compound; symmetry; system; experimental value; theory; remark; result
AlGaNP; No. 26; -; -; r²SCAN; -; average electron effective mass 0.27 m0
ZnPdTi2; No. 123; -; -; MACE-MPA-0 (machine-learned potential); without LO-TO splitting; maximum zone-center phonon frequency (no LO-TO splitting) 211 cm^-1
ZnCdGeSiO6; R3; +3% uniaxial strain along [0001]; -; r²SCAN; -; atomic volume 10.4 A^3/atom
ordered Ta0.25Nb0.75N; No. 6; +1% uniaxial strain along [010]; -; r²SCAN; -; average DOS within approximately ±0.2 eV of the Fermi level 0.265 states/eV per atom
NiCo2RuSi8; No. 8; at 8 GPa; -; PET-OMAD-S (machine-learned potential); -; atomic volume 12.6 A^3/atom
MoWSe2Te2; No. 156; at 1.5 GPa; -; PBE+D3(BJ); -; calculated minimum direct energy gap 1.239 eV
RuWO4; No. 65; -1.2% biaxial strain in the (001) plane; -; PBE; -; "longest Ru–neighbour distance in the first coordination sphere 2.034 Å; lattice strain perpendicular to the (001) planes 1.568 %"
Cu6SbAsSe8; Amm2; +1.5% biaxial strain in the (001) plane, other dimensions held; -; PBEsol; -; "average DOS within approximately ±0.4 eV of the Fermi level 0.423 states/eV per atom; strain-induced change in total energy 4.292 meV/atom; half-trace of the in-plane stress tensor (compression negative) 2.111 GPa"
BaSnS2; P21/c; +3% biaxial strain in the (010) plane; "BaSnS2 (monoclinic, P21/c): a = 6.092, b = 12.162, c = 6.246 Å (P21/c setting, powder XRD, on the paper's own axes); unstrained BaSnS2 (monoclinic, P21/c): density 4.6298 g/cm³ (X-ray density)"; LDA; -; "lattice parameter along the a axis 6.174 Å; unit-cell parameter b 11.65 Å; cell parameter along the c axis 6.329 Å; crystal density 4.713 g/cm^3; average nearest-neighbor distance ⟨d_NN⟩ 2.666 Å; shortest S–X distance (X in the first shell) 2.523 Å"
4H-carbon; -; +1.6% uniaxial strain along [0001], other dimensions held; unstrained C (diamond, Fd-3m): smallest direct gap 7.12 eV (onset of direct absorption, natural diamond, optical absorption); GW (G0W0@PBEsol); -; calculated minimum direct energy gap 6.741 eV
cadmium hafnate (CdHfO3); No. 8; -; -; LDA; -; orientationally averaged effective hole mass (harmonic average) 1.455 m0
vacancy-ordered double perovskite K2PtBr6; Fm-3m; -; -; LDA; -; average electron effective mass 0.47 m0
Cr5TaN6; No. 8; -; -; PET-OMat-S (machine-learned potential); without LO-TO splitting; maximum zone-center phonon frequency (no LO-TO splitting) 769 cm^-1
SnInAg; No. 44; -; -; PBEsol; -; formation enthalpy 0.04 eV per atom
Fe4CoNi2; R-3m; -; -; PBE; -; "average DOS within approximately ±0.2 eV of the Fermi level 1.134 states/eV per atom; spin polarisation near the Fermi level -72.51 %; largest single-site spin moment (m_max) 2.778 Bohr magnetons"
ruthenium tetroxide (RuO4); No. 15; +1.5% biaxial strain in the (100) plane; -; rev-vdW-DF2; doubtful; orientationally averaged effective hole mass (harmonic average) 4.351 m0
Al6Ni4HfBa; No. 191; -2% uniaxial strain along [1-100]; -; PBEsol; -; atomic volume 15.8 A^3/atom
HgZnTe2; R3m; -; -; r²SCAN; -; "crystal density 6.766 g/cm^3; average nearest-neighbor distance ⟨d_NN⟩ 2.716 Å; lattice parameter along the a axis 4.481 Å; cell parameter along the c axis 44.13 Å; average distance from the Hg site to its 4 nearest neighbors 2.810 Å"
W; Im-3m; -; volume 15.85 Å³/atom (298 K, diffraction); EAM (force field); -; atomic volume 15.8 A^3/atom
NiDySb; No. 216; -; volume 20.92 Å³/atom (diffraction); MACE-MPA-0 (machine-learned potential); -; atomic volume 21.5 A^3/atom
germanium selenide (GeSe); -; two-dimensional (2D) nanosheet; -; HSE06@PBE; -; calculated band gap 1.25 eV
Rh5B4; P63/mmc; +1.2% biaxial strain in the (10-10) plane; unstrained Rh5B4 (P63/mmc): volume 10.72 Å³/atom (diffraction); PET-MAD-S 1.6 (machine-learned potential); -; atomic volume 10.9 A^3/atom
TaTiRe2; P2/m; -0.5% biaxial strain in the (001) plane; -; PBE; -; "lattice parameter along the a axis 2.769 Å; unit-cell parameter b 4.357 Å; cell parameter along the c axis 5.273 Å; crystal density 15.87 g/cm^3; average nearest-neighbor distance ⟨d_NN⟩ 2.682 Å; shortest Ti–X distance (X in the first shell) 2.674 Å"
PbNa; No. 166; -; PbNa (I41/acd): volume 31.04 Å³/atom (diffraction); PBEsol; -; atomic volume 28.4 A^3/atom
AlGaScN3; No. 156; +1.8% shear strain between [1-100] and [11-20]; -; PBEsol; -; calculated band gap 1.21 eV
greenockite (cadmium sulphide); -; -1% biaxial strain in the (0001) plane; -; Stillinger-Weber (force field); -; "strain-induced change in total energy 2.188 meV/atom; half-trace of the in-plane stress tensor (compression negative) -1.429 GPa"
δ-molybdenum monocarbide; -; -; MoC (hexagonal): Poisson's ratio 0.204; SevenNet-0 (machine-learned potential); -; "G_H 37.13 GPa; Young's modulus (Voigt–Reuss–Hill average) 107.7 GPa; C11 475.7 GPa; C12 295.5 GPa; C44 18.50 GPa; Poisson's ratio (Hill) 0.450"
ordered Sn0.2Si0.8C; No. 160; -; -; LAK; -; average electron effective mass 0.40 m0
φ-In2Ag; No. 140; -; volume 22.17 Å³/atom (diffraction); PET-OMAD-S (machine-learned potential); -; atomic volume 21.7 A^3/atom
ordered Hf0.5Zr0.5Se2; No. 119; at 3 GPa; -; PBE; -; atomic volume 24.9 A^3/atom
FeSe; Cmme; at 1 GPa; -; LDA; -; "average DOS within approximately ±0.4 eV of the Fermi level 0.602 states/eV per atom; largest single-site spin moment (m_max) 1.570 Bohr magnetons"
TiZrSn2O6; No. 38; -; -; MACE-MPA-0 (machine-learned potential); -; atomic volume 14.5 A^3/atom